Computed values

SrIrZn [Imma] was studied in r²SCAN, where its density equals 9.817 g/cm³, its mean distance to the nearest neighbour equals 2.840 Å, its lattice constant a equals 5.462 Å, its lattice constant b equals 5.734 Å, its lattice constant c equals 7.458 Å and its mean distance from the Ir site to its 12 nearest neighbours equals 2.979 Å.
Within ωB97X, Cs2K2Mg4SbAs3 [I4mm] is found to have a volume of 31.1 Å³ per atom.
wurtzite InAs [P6_3mc] (+2% uniaxial strain along [11-20], other dimensions held) was studied in r²SCAN, where its mean distance to the nearest neighbour equals 2.656 Å, its shortest distance from As to its first shell of neighbours equals 2.656 Å and its longest distance from As to its first shell of neighbours equals 2.666 Å.
Within mBEEF, InCu [Pmma] (remark: doubtful: it includes the strain energy of another functional's geometry) is found to have an energy of formation of 0.06 eV per atom.
Fe2Co4AlGaC2 [I4/mmm] was studied in MACE-MPA-0 (machine-learned potential), where its volume equals 10.5 Å³ per atom.
Within HSE06, GeClBr [C2/m] (at 4 GPa) is found to have a computed smallest direct gap of 2.922 eV.
Within r²SCAN, arsenopyrite-type RuSbS is found to have a density of 7.627 g/cm³, a mean distance to the nearest neighbour of 2.413 Å, a lattice constant a of 6.219 Å, a lattice constant b of 6.159 Å, a lattice constant c of 6.232 Å and a β of the conventional cell of 111.6 °. As measured, it has a density of 7.76 g/cm³ (arsenopyrite type, 298 K, X-ray density).
Be2SSe [I-42d] was studied in PET-OMat-S (machine-learned potential), where its energy of formation equals -0.94 eV per atom.
SrCaPt3Zn [R3m] (at 20 GPa) was studied in LDA (VWN), where its density of states within about 0.2 eV of the Fermi level equals 0.252 states/eV per atom.
CsAcS2 [P6_3/mmc] was studied in LDA, where its mean electron mass equals 0.54 electron masses.
Within r²SCAN, Ag2NaNbSe4 [I-42m] (on the lattice of K2NaNbSe4) (remark: without LO-TO splitting) is found to have a top optical phonon of 270 cm⁻¹.
Within r²SCANh, cinnabar-type CdTe (+1.2% biaxial strain in the (10-10) plane) is found to have a computed smallest direct gap of 1.260 eV. Experiment gives unstrained CdTe (zincblende, F-43m) a band gap of 1.4 eV.
BaZn2P2 [P-3m1] was studied in PBEsol, where its hole mass (harmonic mean over directions) equals 0.214 m_e.
AgCuAl [Ama2] was studied in r²SCAN, where its energy of formation equals -0.09 eV per atom.
Li2BaSrSb2 [P-3m1] (on the lattice of Li2BaCaSb2) was studied in r²SCAN (remark: without LO-TO splitting), where its top optical phonon equals 362 cm⁻¹.
RbCdCl3 [P6_3/mmc] was studied in PET-MAD-S 1.6 (machine-learned potential), where its energy of formation equals -1.75 eV per atom. When RbCdCl3 (Pnma) is measured, the formation enthalpy is -1.775 eV per atom (by solution calorimetry).
Cs2Li4LaAcAs4 [C2/m] was studied in PBEsol, where its mean distance from Cs to its 12 nearest neighbours equals 3.762 Å.
Within SevenNet-0 (machine-learned potential), Cd4Hg2S3TeSe2 [Cm] (-2.4% biaxial strain in the (001) plane) is found to have an energy relative to the unstrained cell of 7.176 meV/atom and a mean in-plane stress, positive in tension of -1.637 GPa.
SrYZn4 [Immm] was studied in MACE-MPA-0 (machine-learned potential), where its energy of formation equals -0.30 eV per atom.
Within PBEsol, W3Mo [Ama2] (remark: doubtful) is found to have a density of states within about 0.2 eV of the Fermi level of 0.365 states/eV per atom.
Li2InAlS4 [I-4] was studied in LDA, where its energy of formation equals -1.21 eV per atom.
delafossite ScCuO2 [R-3m] (+0.5% biaxial strain in the (11-20) plane) was studied in optB88-vdW, where its volume equals 13.0 Å³ per atom. In the lab, unstrained ScCuO2 (R-3m) shows a volume of 12.75 Å³/atom (diffraction).
Within r²SCAN+D3(BJ)+SOC, In2Ga2As3Sb [P3m1] (-0.8% uniaxial strain along [1-100]) is found to have an energy relative to the unstrained cell of 0.432 meV/atom and a uniaxial stress, positive in tension of -0.653 GPa.
ScInS3 [P2_1/m] was studied in HSE06+D3, where its mean distance from In to its 4 nearest neighbours equals 2.463 Å.